Computed values

Hg13Se2 in C2/m (no spin) was studied in r²SCAN+rVV10, where its mean atomic volume equals 25.8 Å³ per atom.
Within DFT-r2SCAN, the (010) surface plane of Rb3CuSi4 in Pmmn is found to have a specific surface energy of 0.26 J/m2.
Within DFT-r2SCAN, SnB4O7 in P2/c is found to have a magnetization M of 0.00 μB per atom.
Ba6Sr20MgO26 in Cm was studied in DFT-r2SCAN, where its mean atomic volume equals 18.4 Å³ per atom.
Within DFT-r2SCAN, the neutral V_{Cu} defect in TaPd2Cu in P4/mmm (Cu-rich) is found to have an E_form of 1.05 eV.
ScZr3N in Pm-3m was studied in DFT-r2SCAN, where its mean atomic volume equals 19.1 Å³ per atom.
Within DFT-HSE06, YSc7O12 in C2/c is found to have a formation energy from the elements of -3.72 eV per atom.
Within DFT-r2SCAN, double perovskite Sr2CaIrO6 is found to have a mean atomic volume of 13.8 Å³ per atom.
BaSb2As in C2 was studied in r²SCAN+rVV10, where its magnetization M equals 0.00 μB per atom.
Pt4In in P4/mmm was studied in DFT-r2SCAN, where its formation energy from the elements equals -0.34 eV per atom.
Zr5N6 in P-3m1 was studied in DFT-r2SCAN, where its bulk modulus K equals 227 GPa.
The (201) surface plane of ZrRuB in Pmma was studied in DFT-PBEsol, where its specific surface energy equals 2.93 J/m2.
PbO in P4/n was studied in HSE06+D3, where its computed lowest direct bandgap equals 2.43 eV, its computed E_gap with SO coupling equals 2.00 eV, its ρ_calc equals 9.08 g/cm3 and its signed distance to the hull of all other phases (positive above) equals 28 meV atom⁻¹. Measurements on PbO (P4/nmm) find a smallest direct gap of 2.84 eV (300 K, optical absorption). Measurements on PbO (litharge, P4/nmm) find a density of 9.14 g/cm³. Measurements on PbO (phase not stated) find a band gap of 2.8 eV.
Ca2NdN2Cl in P-3m1 was studied in vdW-DF-cx, where its ρ_calc equals 4.43 g/cm3 and its signed distance to the hull of all other phases (positive above) equals 11 meV atom⁻¹.
Within HSE06+D3, Ge7Se12Cl4 in P-4 is found to have a magnetization M of 0.00 μB per atom.
CdScHf2N2 in P63/mmc was studied in DFT (LDA), where its shear modulus G equals 106 GPa and its E equals 263 GPa.
Within DFT-HSE06, Ba3La4O9 in R3 is found to have a formation energy from the elements of -3.12 eV per atom.
Within r²SCAN+rVV10, GeS2 in Fd-3m is found to have a mean atomic volume of 19.3 Å³ per atom. In experiments on GeS2 (I-42d), the volume is 22.88 Å³/atom (diffraction).
Ba3In4O9 in R32 was studied in r²SCAN, without spin-orbit coupling, over all directions, where its m_e* equals 0.28 mₑ.
The (0001) surface plane of LaY2S4 in R-3m was studied in r²SCAN+rVV10, where its work function φ equals 5.54 eV.
The (010) surface of La3BiO3 in Pnnm was studied in DFT-r2SCAN, where its specific surface energy equals 0.58 J/m2.
BiAlWO6 in P3 was studied in DD-r²SCANH with spin-orbit coupling, where its computed E_gap equals 3.57 eV.
Within DFT-r2SCAN, the (310) surface of HgZn2Si3As6 in I212121 is found to have a specific surface energy of 0.67 J/m2.
Within DFT-r2SCAN, CaFe2AsN in Cmcm is found to have a largest atomic magnetic moment of 2.48 μ_B, a μ_0M of 0.00 T, an unsigned degree of spin polarisation at E_F of 0.00 % and an E(lowest non-FM order) − E(FM) of -365 meV per magnetic atom.